1. Mg2CdZn2O5 in R3m, -1.5% uniaxial deformation along [0001]: mBJ computed lowest direct bandgap 2.016 eV
2. Li3Zn4VO8 in C2/m: PBE+U a-axis lattice constant 10.22 Å, length of lattice vector b 6.102 Å, cell length c 6.095 Å, cell angle beta (conventional cell) 125.4 °
3. Y2CoGa8 in P4/mmm: DFT-PBE volume per atom 18.3 A^3/atom
4. PbHgSeTe in R3m: revTPSS conduction-band effective mass 0.08 m0
5. Ni3Cu3Sn2 in Pmm2, (001) biaxial strain, ε = -1%: MACE-MPA-0 (machine-learned potential) volume per atom 13.5 A^3/atom
6. MoAg in Cmmm: DFT-PBEsol density of states N(E) averaged over approximately EF ± 0.2 eV 0.654 states/eV per atom, ⟨vF⟩ 5.909 10⁵ m/s, VRH shear modulus G 55.95 GPa, Hill-averaged Young's modulus 153.3 GPa
7. anti-CdCl2-type Cs2O in R-3m, -0.75% biaxial strain in the (0001) plane: revPBE+D3(BJ) volume per atom 33.6 A^3/atom [experimental value: unstrained Cs2O (R-3m): volume = 33.10 Å³/atom (diffraction)]
8. ordered In0.75Ga0.25Se in P3m1, (11-20) biaxial strain, ε = -0.5%: MACE-MPA-0+D3(BJ) (machine-learned potential) volume per atom 28.7 A^3/atom